Task: estimate the PBEsol result for MgZnW2O8 (space group P2, monoclinic) (+1% uniaxial strain along [001]).
Answer: strain energy 0.645 meV/atom and longitudinal stress in uniaxial tension (+) or compression (−) 2.095 GPa

Task: estimate the PET-MAD-S 1.6 (machine-learned potential) result for In2GaN3 (space group Imm2).
Answer: average volume per atom 14.1 A^3/atom

Q: What does MACE-MPA-0 (machine-learned potential) give for Pb2TiZrO6 (space group Fm-3m, cubic)?
A: The average volume per atom is 13.6 A^3/atom.

Task: estimate the PBEsol result for YGa2 (space group P6/mmm, hexagonal) (+3% uniaxial strain along [0001], other dimensions held) (remark: doubtful: two programs disagree under PBEsol).
Answer: longitudinal stress in uniaxial tension (+) or compression (−) 3.329 GPa

Task: estimate the MACE-MPA-0 (machine-learned potential) result for AlInGa2O6 (space group R3, rhombohedral).
Answer: average volume per atom 10.4 A^3/atom

Q: What does MACE-MPA-0 (machine-learned potential) give for Th2PdAu3 (space group P-6m2, hexagonal)?
A: The lowest optical phonon frequency at Γ (imaginary shown as negative) is 39.27 cm⁻¹.

Q: What does r²SCAN give for scandium aluminate (space group R32, rhombohedral)?
A: The formation energy is -3.49 eV/atom.

Q: What does PBE+D3(BJ) give for ZrSnS3Se (space group P3m1, trigonal) (+1.5% uniaxial strain along [1-100]) (remark: doubtful)?
A: The electron effective mass is 0.46 m0.

Task: estimate the HSE06 result for LaYGa2O6 (space group P4/mmm, tetragonal).
Answer: computed lowest direct band-gap energy E_dir 4.559 eV

Task: estimate the HSE06@PBE result for Hf3ZrO8 (space group Pmm2, orthorhombic).
Answer: computed bandgap 6.38 eV

Task: estimate the HSE06@PBE result for CdGeSb2Se5 (space group P3m1) (remark: doubtful: the step to a band edge, which was taken from another method's bands, may not hold here).
Answer: computed lowest direct band-gap energy E_dir 0.513 eV

Q: What does PBEsol give for CaZn2 (space group P6/mmm, hexagonal) (at 3 GPa)?
A: The a-axis lattice constant is 4.371 Å, the cell length c is 3.550 Å, the D_calc is 4.830 g/cm3, the mean NN distance is 2.711 Å and the mean distance d_avg of the 14 nearest atoms from the Ca site is 3.152 Å.

Q: What does PBE give for LaNi3Sn2 (space group P6/mmm, hexagonal)?
A: The density of states N(E) averaged over approximately E_F ± 0.2 eV is 1.026 states/eV per atom.

Q: What does PET-MAD-S 1.6+D3(BJ) (machine-learned potential) give for InSc2N3 (space group P-3m1, trigonal) (on the lattice of YSc2N3)?
A: The elastic modulus C44 is 83.54 GPa, the isotropic Poisson ratio (VRH) is 0.217, the longitudinal sound velocity v_l (polycrystalline) is 7.339 km/s, the polycrystalline transverse sound velocity is 4.412 km/s and the θ_D^el is 630.5 K.

Q: What does PET-OMat-S (machine-learned potential) give for cadmium fluoride (space group P3_121, trigonal)?
A: The average volume per atom is 14.3 A^3/atom.
Measurements on CdF2 (Fm-3m) find a volume of 13.03 Å³/atom (diffraction).

Q: What does PW91 give for Li3Zn2 (space group R-3m, rhombohedral)?
A: The density of states N(E) averaged over approximately E_F ± 0.2 eV is 0.338 states/eV per atom.

Task: estimate the MACE-MPA-0 (machine-learned potential) result for Mg6HgS7 (space group R-3m, rhombohedral).
Answer: formation energy -1.20 eV/atom

Task: estimate the WC result for ScGa2AlO6 (space group R3, rhombohedral).
Answer: electron effective mass 0.37 m0

Q: What does HSE06 give for yttrium indium oxide (space group R32, rhombohedral)?
A: The computed bandgap is 4.20 eV.
Experimentally, YInO3 (P63cm) has a band gap of 3.8 eV (powder, diffuse reflectance edge).

Q: What does PBE give for Y2ScInN4 (space group C2/m, monoclinic) (+2% biaxial strain in the (100) plane)?
A: The longest N bond length in the first coordination shell is 2.466 Å and the out-of-plane strain ε_⊥ for the (100) orientation is -1.006 %.

Q: What does HSE06@PBE give for HZO (space group Cmmm, orthorhombic) (+2% uniaxial strain along [100])?
A: The computed bandgap is 5.53 eV.

Q: What does PBEsol give for RbAgO (space group I4/mmm, tetragonal) (started as I-4m2)?
A: The average volume per atom is 23.9 A^3/atom.
In the lab, RbAgO (I4/mmm) shows a volume of 23.74 Å³/atom (diffraction).

Q: What does SevenNet-l3i5 (machine-learned potential) give for In4GaSb5 (space group Cm, monoclinic) (+2.4% biaxial strain in the (001) plane)?
A: The average volume per atom is 36.0 A^3/atom.

Q: What does PBEsol give for InGaPSb (space group R3m, rhombohedral) (at 3 GPa)?
A: The average volume per atom is 25.7 A^3/atom.

Task: estimate the PET-OMat-S (machine-learned potential) result for klockmannite copper(II) selenide (space group P6_3/mmc, hexagonal) (-0.8% biaxial strain in the (0001) plane).
Answer: average volume per atom 20.1 A^3/atom
In the lab, unstrained CuSe (P63/mmc) shows a volume of 19.31 Å³/atom (diffraction).

Q: What does PET-MAD-S 1.6 (machine-learned potential) give for calcio-olivine (dicalcium silicate) (-1.2% biaxial strain in the (010) plane)?
A: The average volume per atom is 13.5 A^3/atom.
Measurements on unstrained Ca2SiO4 (Pnma) find a volume of 13.81 Å³/atom (diffraction).

Q: What does PBE give for Na2HgI4 (space group I-4) (-1% biaxial strain in the (001) plane)?
A: The hole eff. mass (directional harmonic avg.) is 1.018 m0.

Q: What does PET-OMat-S (machine-learned potential) give for KCoO2 (space group Cmme, orthorhombic) (-1% biaxial strain in the (110) plane)?
A: The average volume per atom is 14.6 A^3/atom.
Experimentally, unstrained KCoO2 (P4/nmm) has a volume of 14.36 Å³/atom (diffraction).

Task: estimate the PBEsol result for InCu7O4 (space group P2/m, monoclinic) (+2% uniaxial strain along [001]) (remark: doubtful).
Answer: cell length c 6.967 Å

Task: estimate the WC result for LiFe6P4 (space group P-6m2, hexagonal).
Answer: density of states N(E) averaged over approximately E_F ± 0.4 eV 0.929 states/eV per atom, spin polarisation near the Fermi level -37.29 % and largest local spin magnetic moment μ_spin 1.336 μ_B

Q: What does SevenNet-0 (machine-learned potential) give for NbWO5 (space group I4mm, tetragonal) (at 20 GPa)?
A: The average volume per atom is 14.3 A^3/atom.

Task: estimate the PBE result for WPb2 (space group P6222) (-2% biaxial strain in the (0001) plane).
Answer: density of states N(E) averaged over approximately E_F ± 0.2 eV 0.479 states/eV per atom